{"formula": "Co2NiAl3", "sg": "No. 123", "case": "neutral N interstitial (N_i), 24 atoms per supercell", "xc": "LDA", "density of states within about 0.4 eV of the Fermi energy [states/eV per atom]": 0.477}
{"formula": "PtGaGe", "sg": "No. 216", "case": "neutral Ge-on-Ga antisite defect (Ge_Ga), 24 atoms per supercell", "xc": "LDA", "density of states within about 0.4 eV of the Fermi energy [states/eV per atom]": 0.299}
{"formula": "MoRh7", "sg": "No. 225", "case": "neutral vacancy on the Rh sublattice (V_Rh) (next to 12 Rh), 32 atoms per supercell", "xc": "HSE", "density of states within about 0.4 eV of the Fermi energy [states/eV per atom]": 0.766}
{"formula": "HfTi2VN4", "sg": "No. 99", "case": "O on the N site (O_N) (next to 1 Hf and 5 Ti), 1 out of 16", "xc": "HSE", "density of states within about 0.4 eV of the Fermi energy [states/eV per atom]": 0.328}
{"formula": "Zr4IrGa", "sg": "No. 97", "case": "neutral vacancy on the Ir sublattice (V_Ir), 24 atoms per supercell", "xc": "HSE", "density of states within about 0.4 eV of the Fermi energy [states/eV per atom]": 0.783}
{"formula": "romarchite (tin(II) oxide)", "xc": "r2SCAN+rVV10", "density of states within about 0.4 eV of the Fermi energy [states/eV per atom]": 0.043}
{"formula": "4Hb-tantalum(IV) selenide", "xc": "r2SCAN+D3(BJ)", "density of states within about 0.4 eV of the Fermi energy [states/eV per atom]": 0.537}
{"formula": "LaAgZn2", "sg": "Pnma", "xc": "HSE", "density of states within about 0.4 eV of the Fermi energy [states/eV per atom]": 0.598}
{"formula": "Fr2NbF6", "sg": "P-3m1", "case": "neutral Nb interstitial, 27-atom cell", "xc": "GGA-PBEsol", "density of states within about 0.4 eV of the Fermi energy [states/eV per atom]": 0.731}
{"formula": "Tl2TaCl6", "sg": "No. 164", "xc": "r²SCAN", "density of states within about 0.4 eV of the Fermi energy [states/eV per atom]": 0.741, "isotropic shear modulus μ (Hill approximation) [GPa]": 5.60, "Hill Young's modulus EH [GPa]": 15.03, "C11 [GPa]": 37.97, "C12 [GPa]": 14.99, "C13 [GPa]": 4.95}
{"formula": "NbSi4C5", "sg": "P3m1", "case": "neutral Li interstitial, 70-atom cell", "xc": "GGA-PBEsol", "density of states within about 0.4 eV of the Fermi energy [states/eV per atom]": 0.210}
{"formula": "Ca3Ni4Si4", "sg": "No. 217", "xc": "HSE", "density of states within about 0.4 eV of the Fermi energy [states/eV per atom]": 0.420}
{"formula": "Fe2CoPd", "sg": "P4/mmm", "xc": "mBEEF", "density of states within about 0.4 eV of the Fermi energy [states/eV per atom]": 0.580, "spin polarization P close to the Fermi level [%]": -58.10, "max. atomic spin moment ms [μB]": 3.230}
{"formula": "NbFeCo4", "sg": "F-43m", "case": "neutral Fe-on-Nb antisite, 24-atom cell", "xc": "N12", "density of states within about 0.4 eV of the Fermi energy [states/eV per atom]": 1.367, "spin polarization P close to the Fermi level [%]": -53.09, "net magnetic moment of the simulation cell (spin only) [μB]": 31.3, "max. atomic spin moment ms [μB]": 2.684}
{"formula": "Ta2NbV3N6", "sg": "No. 174", "case": "neutral vacancy on the vanadium sublattice (v_V) (3-fold site), 36 atoms per supercell", "xc": "HSE", "density of states within about 0.4 eV of the Fermi energy [states/eV per atom]": 0.211}
{"formula": "HfTaFe4", "sg": "No. 216", "xc": "optB86b-vdW", "density of states within about 0.4 eV of the Fermi energy [states/eV per atom]": 1.067, "spin polarization P close to the Fermi level [%]": -21.08, "max. atomic spin moment ms [μB]": 1.781}
{"formula": "TiAg3Zn12", "sg": "P4/mmm", "case": "Au substituting for Ag (site 1 of 2), 1 in 6", "xc": "SG4", "density of states within about 0.4 eV of the Fermi energy [states/eV per atom]": 0.306}
{"formula": "Mg6PtGa2", "sg": "No. 189", "case": "Cu on the Pt site (Cu_Pt), 25% Cu-doped", "xc": "LDA", "density of states within about 0.4 eV of the Fermi energy [states/eV per atom]": 0.344}
{"formula": "Ba2Ag4Zn3Ga", "sg": "No. 21", "case": "Li on the Ag site (Li_Ag) (site 1 of 3), 1 out of 12", "xc": "r2SCAN+SOC", "density of states within about 0.4 eV of the Fermi energy [states/eV per atom]": 0.503}
{"formula": "Ti10Si7", "sg": "No. 162", "case": "As on the Si site (As_Si) (12-fold site), 1 out of 14", "xc": "LDA", "density of states within about 0.4 eV of the Fermi energy [states/eV per atom]": 0.723}
{"formula": "LaGa", "sg": "No. 63", "xc": "LDA", "density of states within about 0.4 eV of the Fermi energy [states/eV per atom]": 0.629}
{"formula": "Au3Ag2In", "sg": "P-6m2", "case": "neutral In-on-Ag antisite, 24-atom cell", "xc": "HSE12s", "density of states within about 0.4 eV of the Fermi energy [states/eV per atom]": 0.236}
{"formula": "Fe3Pt2Pd2Ni3", "sg": "No. 99", "case": "Ag on the Pt site (Ag_Pt) (next to 8 Ni and 4 Pt), 25% Ag-doped", "xc": "LDA", "density of states within about 0.4 eV of the Fermi energy [states/eV per atom]": 1.154, "spin polarization P close to the Fermi level [%]": -41.50, "net magnetic moment of the simulation cell (spin only) [μB]": 22.34, "max. atomic spin moment ms [μB]": 2.818}
{"formula": "SrLaCo2O5", "sg": "No. 123", "xc": "BEEF-vdW", "density of states within about 0.4 eV of the Fermi energy [states/eV per atom]": 0.723, "spin polarization P close to the Fermi level [%]": -49.53, "max. atomic spin moment ms [μB]": 1.516}
{"formula": "triiron tetrasulfide (Fe3S4)", "sg": "No. 12", "xc": "GGA-PBEsol", "remark": "doubtful: it relaxed to a cell whose proportions differ from the given one's by over 8%", "density of states within about 0.4 eV of the Fermi energy [states/eV per atom]": 0.776, "spin polarization P close to the Fermi level [%]": 0.08, "max. atomic spin moment ms [μB]": 0.377, "experiment": "Fe3S4 (Fd-3m): ordered moment = 3.25 μB (for Fe, on the octahedral site, the larger of the two, at 10 K, by neutron powder diffraction)"}
{"formula": "Nb5Mo7Pt2Al2", "sg": "No. 6", "case": "neutral Mo-on-Al antisite defect (Mo_Al) (next to 7 Mo and 5 Nb), 32 atoms per supercell", "xc": "r2SCAN+SOC", "density of states within about 0.4 eV of the Fermi energy [states/eV per atom]": 0.828}
{"formula": "Ti2Ta2Ru3Cu", "sg": "No. 160", "xc": "optB88-vdW", "density of states within about 0.4 eV of the Fermi energy [states/eV per atom]": 0.816}
{"formula": "RhAg8", "sg": "I4/mmm", "case": "neutral Ag vacancy (next to 11 Ag and 1 Rh), 27-atom cell", "xc": "r2SCAN+D3(BJ)-ATM", "density of states within about 0.4 eV of the Fermi energy [states/eV per atom]": 0.455}
{"formula": "Ca2Sc2AlZn7", "sg": "No. 6", "case": "far configuration", "xc": "HSE", "remark": "doubtful: the average over energy may be far from the value at the Fermi level itself, and can even change the other way", "density of states within about 0.4 eV of the Fermi energy [states/eV per atom]": 0.392}
{"formula": "Sb3Se4", "sg": "No. 166", "case": "Br on the Se site (Br_Se) (3-fold site), 1 out of 16", "xc": "r2SCAN+D3(BJ)", "density of states within about 0.4 eV of the Fermi energy [states/eV per atom]": 0.410}
{"formula": "Sr2PtNSb", "sg": "No. 123", "case": "neutral vacancy on the Sb sublattice (V_Sb), 30 atoms per supercell", "xc": "LDA", "density of states within about 0.4 eV of the Fermi energy [states/eV per atom]": 0.298}
{"formula": "Zr7TiN8", "sg": "P4/mmm", "case": "neutral H interstitial, 32-atom cell", "xc": "LDA", "density of states within about 0.4 eV of the Fermi energy [states/eV per atom]": 0.337}